PET-OMat-S (machine-learned potential) predicts that a 2D form of NdLaBr4 (+3% biaxial strain in its plane) has an E(ε) − E(0) of 16.81 meV per atom and an average in-plane stress (tensile positive) of 1.853 N/m.
GGA-PBE gives monoclinic LuScTi2O7 in C2/m (remark: doubtful) a CBM effective mass of 3.92 m₀.
GGA-PBE predicts that orthorhombic WMoN2 in Pmm2 (+3% biaxial strain in the (010) plane) has an a of 2.957 angstrom, a lattice constant b of 2.827 angstrom, a c-axis length of 5.129 angstrom, a D_calc of 11.92 g/cm³, a mean nearest-neighbour distance of 2.196 angstrom and a shortest center-to-vertex distance in the N coordination polyhedron of 2.177 angstrom.
SevenNet-l3i5 (machine-learned potential) gives rock-salt InSb (+1% biaxial strain in the (001) plane) (remark: without LO-TO splitting) a top zone-centre optical mode of 54 cm⁻¹. When unstrained InSb (zinc blende, F-43m) is measured, the highest zone-centre phonon is 180 cm⁻¹ (Raman spectroscopy).
r2SCAN+rVV10 gives orthorhombic SiCO4 in Cmmm (at 20 GPa) a volume per atom of 7 Å^3/atom.
GGA-PBEsol predicts that cubic WO3 (+2.4% biaxial strain in the (001) plane) has a calculated Eg (direct) of 1.463 eV. In the lab, unstrained WO3 (P21/c) shows a smallest direct gap of 3.5 eV (direct optical gap, photoelectrochemical).
vdW-DF predicts that trigonal In2SeS in P-3m1 has a CBM effective mass of 0.11 m₀.
LAK predicts that cubic SrHfO3 in Pm-3m (remark: doubtful) has a directional harmonic mean hole mass ⟨1/mh*⟩⁻¹ of 1.255 m₀.
GGA-PBE predicts that orthorhombic Te2V2O9 in Fdd2 (-1% biaxial strain in the (001) plane) has an a of 6.913 angstrom, a lattice constant b of 28.76 angstrom, a c-axis length of 7.258 angstrom, a D_calc of 4.613 g/cm³, a mean nearest-neighbour distance of 1.791 angstrom and a shortest center-to-vertex distance in the V coordination polyhedron of 1.622 angstrom. Experimentally, Te2V2O9 (Fdd2) has a = 6.794, b = 28.01, c = 7.218 Å (diffraction, on the paper's own axes).
GGA-PBE gives MnFeCoNi5 in Pmm2 (+3.6% biaxial strain in the (001) plane, other dimensions held) a DOS within ~0.2 eV of EF of 0.730 states/eV per atom, a spin polarisation in the vicinity of the Fermi level of -37.78 % and a largest single-site spin moment (m_max) of 3.233 μB.
GGA-PBE predicts that GaAl4PAs4 in R3m has a lowest zone-center optical phonon frequency (negative if imaginary) of 49.58 cm⁻¹.
DFT-LDA predicts that monoclinic GeZr2O6 in C2 has a CBM effective mass of 0.67 m₀.
GGA-PBEsol gives a 2D form of Re2S3Se (remark: doubtful) a work function Φ of 4.7 eV.
MACE-MPA-0 (machine-learned potential) predicts that orthorhombic Li2PbO3 in Cmc2_1 has a G_VRH of 29.21 GPa, an E_Hill of 75.44 GPa, a νH of 0.291, a polycrystalline P-wave velocity of 4.160 km/s, a polycrystalline transverse sound velocity of 2.257 km/s and a θD from the mean sound velocity of 319.0 K.
vdW-DF-cx predicts that rutile GeO2 in P42/mnm (at 12 GPa) has a volume per atom of 9 Å^3/atom. Experiment gives GeO2 (P42/mnm) at ambient pressure a volume of 9.22 Å³/atom (diffraction).
HSE06@PBE gives Tl2InCl3 in Cmmm a calculated Eg (direct) of 2.044 eV.
r²SCAN gives orthorhombic Na2ZnCr2O6 in Fdd2 a magnetization M of 0.4 μB per atom.
SevenNet-l3i5 (machine-learned potential) gives CoNiGeSi in Pmm2 a lowest zone-center optical phonon frequency (negative if imaginary) of 53.48 cm⁻¹.
GGA-PBE predicts that orthorhombic HoRe2Fe10 in Immm has an a of 4.686 angstrom, a lattice constant b of 8.433 angstrom and a c-axis length of 8.595 angstrom.
WC gives Cu2PbNP in P4/mmm (at 2 GPa) a DOS within ~0.2 eV of EF of 0.556 states/eV per atom.
DFT-LDA gives Ta2ZrCN2 in Cm a DOS within ~0.4 eV of EF of 0.418 states/eV per atom.
GGA-PBE gives a sheet of WSSe (+1.5% biaxial strain in its plane) a calculated Eg (direct) of 1.514 eV.
GGA-PBE predicts that trigonal HgMgS2 in P3m1 (-2% uniaxial strain along [0001]) (remark: doubtful) has an εs of 13.
PBE+D3(BJ) predicts that orthorhombic InGaAlAs3 in Fdd2 has a CBM effective mass of 0.05 m₀.
MACE-MPA-0 (machine-learned potential) predicts that tetragonal AgAuSn in I4/mmm (remark: without LO-TO splitting) has a top zone-centre optical mode of 124 cm⁻¹.
GGA-PBE predicts that cubic TiO2 in Fd-3m has a calculated Eg (direct) of 3.233 eV. In the lab, TiO2 (anatase, I41/amd) shows a smallest direct gap of 3.5 eV.
RPBE+D3 predicts that tetragonal Mg3ZnO4 in P4/mmm has a calculated energy gap of 2.5 eV.
GGA-PBEsol predicts that trigonal GaAlNP in P3m1 (remark: doubtful) has a G_VRH of 57.09 GPa, an E_Hill of 147.6 GPa, a stiffness matrix element C11 of 192.1 GPa, a stiffness matrix element C12 of 92.21 GPa, a stiffness matrix element C13 of 62.34 GPa and a stiffness matrix element C33 of 248.9 GPa.
r²SCAN predicts that cubic Mn3InC in Pm-3m (spins alternating (111) planes) (remark: doubtful: it includes the strain energy of another functional's geometry) has an energy referenced to the solution from a ferromagnetic initial guess of 44.01 meV per Mn atom.
r2SCAN+D4 predicts that InAs (-1% biaxial strain in the (001) plane) has an E(ε) − E(0) of 1.498 meV per atom and a ⟨σ∥⟩ (tension positive) of -0.825 GPa.
rev-vdW-DF2 gives hexagonal TaWSe4 in P-6m2 (+1.5% biaxial strain in the (0001) plane, other dimensions held) a DOS within ~0.2 eV of EF of 0.438 states/eV per atom, an E(ε) − E(0) of 6.083 meV per atom and a ⟨σ∥⟩ (tension positive) of 3.061 GPa.
PBE+D3(BJ) gives monoclinic CdPTe3 in C2/m (+3.6% biaxial strain in the (001) plane, other dimensions held) (remark: doubtful) a directional harmonic mean hole mass ⟨1/mh*⟩⁻¹ of 0.473 m₀.